First-principles data

## ZrCrN2 in P-3m1, on the lattice of ZrMoN2
GGA-PBEsol results
magnetic moment: 0.49 μB/atom

## CoCu in P-6m2
LAK results
remark: doubtful
magnetic moment: 0.87 μB/atom

## BaMn2O3 in Cmmm
GGA-PBEsol results
magnetic moment: 1.25 μB/atom

## PrBi2O4Br in P4/mmm, fixed PrBi2O4I cell
GGA-PBEsol results
magnetic moment: 0.23 μB/atom

## chromium diboride in P6/mmm, fixed MoB2 cell
GGA-PBE results
magnetic moment: 0.61 μB/atom

## Sn2Re2SeTe7 in P3m1
GGA-PBEsol results
remark: doubtful
magnetic moment: 0.00 μB/atom

## H4CoO2Cl2 in Immm
AM05 results
magnetic moment: 0.33 μB/atom
experiment: H4CoO2Cl2 (C2/m): saturation moment per atom = 0.3333 μB (in a saturating field, 4 K, magnetization)

## NbV3Se8 in C2/m
GGA-PBEsol results
magnetic moment: 0.30 μB/atom

## Co6AgNi in P-6m2
r²SCAN results
magnetic moment: 1.46 μB/atom

## MnNiP2S6 in C2
r2SCAN+rVV10 results
magnetic moment: 0.30 μB/atom

## Rb2MnSe2 in Ibam, [010], [100] shear strain component = +5.4%
LDA results
magnetic moment: 1.00 μB/atom

## Ba3V2O7 in I4/mmm, fixed Ba3Zr2O7 cell
GGA-PBE results
magnetic moment: 0.17 μB/atom

## RbKMnAs2 in Cmcm
GGA-PBE results
magnetic moment: 0.00 μB/atom

## Ca6CoNiTi2O12 in R32
GGA-PBE results
magnetic moment: 0.23 μB/atom

## Na4CuPdF8 in P-1, (001)-plane biaxial strain: +2.4%
HSE results
magnetic moment: 0.07 μB/atom

## Co4GeTi in P-6m2
optB86b-vdW results
magnetic moment: 0.00 μB/atom

## LiMg2Mn3O8 in R3m
r²SCAN results
magnetic moment: 0.57 μB/atom

## Fe2SbPSe6, sheet, +3% biaxial strain in its plane
GGA-PBEsol results
magnetic moment: 0.19 μB/atom

## KMnH3 in Pm-3m, fixed RbMnH3 cell
PW91 results
magnetic moment: 0.00 μB/atom

## Sr2CoVO6 in P4/mmm, at 16 GPa
LDA results
remark: doubtful
magnetic moment: 0.11 μB/atom

## Y5VCu5 in Cmcm
GGA-PBE results
magnetic moment: 0.00 μB/atom

## RbCo2Ta3O10 in P4/mmm
r²SCAN results
magnetic moment: 0.38 μB/atom

## Mg4VN4 in P-43m, (110)-plane biaxial strain: +2.4%
LDA results
magnetic moment: 0.11 μB/atom

## Ni4O5 in Cmcm
r²SCAN results
magnetic moment: 0.67 μB/atom